Calculated properties

Compound, Symmetry, Case, Method, Remark, Result, experimental value
C2PbSi5, Amm2, -, DFT-r2SCAN, -, volume per atom 16.5 Å³/atom, -
Na2InGaSe4, I-4, at 1.5 GPa, WC, doubtful: it relaxed to a cell whose proportions differ from the given one's by over 8%, volume per atom 26.1 Å³/atom, -
CdMgS4Zn2, P-42m, -2% biaxial strain in the (001) plane, PET-OMAD-S (machine-learned potential), -, ΔE vs. the undeformed cell 3.762 meV per atom; average in-plane stress (tensile positive) -1.440 GPa, -
rutile germanium dioxide, -, +1.6% uniaxial strain along [110], DFT-HSE06, -, theoretical minimum direct band gap 3.592 eV, "unstrained GeO2 (rutile, P42/mnm): optical gap 5.35 eV (direct-allowed transition)"
Mo3Ta2, Fmmm, -, MACE-MPA-0 (machine-learned potential), -, lowest zone-center optical phonon frequency (negative if imaginary) 72.57 cm⁻¹, -
Ga5PAs2Sb2, R3m, -, PET-MAD-S 1.6 (machine-learned potential), -, K_0 59 GPa, -
Cu5PdTi2, I4/mmm, -, DFT-r2SCAN, -, theoretical density 8.032 g/cm3; avg. NN distance r_NN 2.620 Å; a 5.241 Å; unit-cell parameter c 7.827 Å; average distance from Pd to its 12 nearest neighbors 2.670 Å; average distance from Cu to its 12 nearest neighbors 2.670 Å, -
L12 Ni3Pt, Pm-3m, -2% biaxial strain in the (110) plane, WC, -, theoretical energy band gap 0.00 eV, -
CoGeNb, F-43m, -, DFT (LDA), -, low-frequency dielectric constant 33.0, -
CaMgAgY, F-43m, +1.2% uniaxial strain along [110], DFT-r2SCAN, -, volume per atom 26.4 Å³/atom, -
InPt2Sc, Cmcm, -, WC, -, volume per atom 17.4 Å³/atom, -
Ca4S3Se2Sr2Te, C2, -, r2SCAN+D3(BJ), doubtful: it includes the strain energy of another functional's geometry, ΔH_mix relative to Sr2Ca4TeSe5 (C2) and Sr2Ca4TeS5 (C2) 5.663 meV per atom, -
hexagonal zinc telluride, P63mc, +3% uniaxial strain along [0001], DFT-HSE06, -, theoretical minimum direct band gap 2.040 eV, "ZnTe (P63mc): band gap 2.3 eV (nanostructure, micro-photoluminescence of single nanowires at room temperature)"
SrAgCu2, R-3m, -, DFT-r2SCAN, -, volume per atom 21.7 Å³/atom, -
In3Ru, P42/mnm, +1.2% shear strain between [001] and [110], DFT-r2SCAN, -, lowest zone-center optical phonon frequency (negative if imaginary) 48.22 cm⁻¹, -
AlNSiTi, P63mc, -, MS2, doubtful: it includes the strain energy of another functional's geometry, enthalpy of formation -0.35 eV per atom, -
cadmium oxide (CdO), I4/m, +3.6% uniaxial strain along [100], DFT-r2SCAN, -, volume per atom 19.3 Å³/atom, unstrained CdO (Fm-3m): volume 12.95 Å³/atom (diffraction)
Al2GaP3, P3m1, +2% uniaxial strain along [0001], DFT-PBEsol, -, lowest zone-center optical phonon frequency (negative if imaginary) 81.43 cm⁻¹; directionally averaged lattice thermal conductivity κ_L at room temperature 42.41 W m⁻¹ K⁻¹; lattice thermal conductivity perpendicular to the c axis at room temperature 48.30 W m⁻¹ K⁻¹; c-axis lattice thermal conductivity at room temperature 30.64 W m⁻¹ K⁻¹; orientation-averaged phonon thermal conductivity at room temperature for isotopically pure material 43.39 W m⁻¹ K⁻¹, -
Hg2Mg2Se3Te, R3m, -, MACE-MPA-0 (machine-learned potential), without LO-TO splitting, highest phonon wavenumber at q = 0 (without LO–TO splitting) 287 cm⁻¹, -
ordered Mg0.75Zn0.25O, C2/m, "+1.5% biaxial strain in the (100) plane, other dimensions held", rigid-ion Morse (force field), -, ΔE vs. the undeformed cell 5.281 meV per atom; average in-plane stress (tensile positive) 5.796 GPa, -
CsPbBr3, R-3c, -, DFT-HSE06, -, volume per atom 41.5 Å³/atom, "CsPbBr3 (Pnma): volume 39.66 Å³/atom (293 K, diffraction)"
ScAlN2, I41/amd, +0.75% biaxial strain in the (001) plane, DFT-r2SCAN, -, a 4.406 Å; unit-cell parameter c 8.330 Å; theoretical density 4.106 g/cm3; avg. NN distance r_NN 2.027 Å; d_min(Al–first shell) 1.972 Å; maximum first-shell Al–neighbour separation r_max 2.206 Å, -
zinc silicate (Zn2SiO4), I-42m, "+1% uniaxial strain along [001], other dimensions held", mBEEF, -, theoretical minimum direct band gap 3.985 eV, "unstrained Zn2SiO4 (willemite, R-3): band gap 5.4 eV"
Ag2CaGe2, I4/mmm, on the lattice of CaNi2Ge2, WC, -, density of electronic states g(E) within roughly 0.2 eV on either side of the Fermi level 0.238 states/eV per atom, -